Simulation summary

PET-MAD-S 1.6 (machine-learned potential) predicts that the (001) surface of orthorhombic PtSi (Pnma) (8.9 Å film) has a surface energy σ of 1.58 J/m^2.

DFT-PBEsol gives the (10-10) surface of NaLi2H3 (P-3m1) (7.9 Å film) an E_vac − E_CBM of 1.39 eV.

PET-MAD-S 1.6 (machine-learned potential) predicts that In2Rb2Br3F3 (R3m) has a frequency of the highest optical mode at Γ in the computed cell of 419.8 cm^-1.

DFT-PBE predicts that Al3GaN3P (11-20) (P3m1) (d_slab = 5.0 Å) has an E_vac − E_CBM of 4.00 eV.

PW91 gives ordered HgAl0.5In1.5Se4 (C2) a directionally averaged hole effective mass (harmonic mean) of 0.263 m_0 and an energy of mixing ΔE_mix (reference states: HgIn2Se4 and HgAl2Se4, both in space group I-4) of 2.585 meV per atom.

rev-vdW-DF2 gives Tl2AlInSe4 (I-42m) a transverse acoustic velocity vT in polycrystalline form of 1.494 km s⁻¹ and a θD^el of 163.8 K.

DFT (LDA) gives a sheet of SnPtS2Se2 (C2/m) (2 layers) an average electron effective mass of 0.51 m_0.

DFT-PBE predicts that a neutral Mg vacancy in Al2MgO4 spinel (Fd-3m) (vs. pure elements, 28 atoms/cell) has a ΔEf of 8.54 eV.

DFT-PBEsol predicts that HfTi2CN2 (P3m1) (at a (0001) biaxial strain of +2.4%) has a lattice constant a of 3.156 Å and a c-axis lattice parameter of 7.373 Å.

SCAN predicts that a Cl atom occupying an O lattice site (site 2 of 2) in ordered Sr0.5Ca0.5Au2O4 (I-4) (x_Cl = 6.25%) has a net μ_spin per cell of 1 μ_B and a maximum site-projected spin moment of 0.260 μ_B.

DFT-r2SCAN predicts that MoSiC2 (P63mc) (remark: doubtful: the average over energy may be far from the value at the Fermi level itself, and can even change the other way) has a mean density of states in a window of roughly ±0.4 eV centred on EF of 0.470 states/eV per atom.

revPBE predicts that WP2 (010) (Cmc2_1) (d_slab = 16.7 Å) has a calculated VBM–CBM gap of 0.00 eV. Measurements on bulk WP2 (Cmc21) find a band gap of 0 eV (a metal, no gap).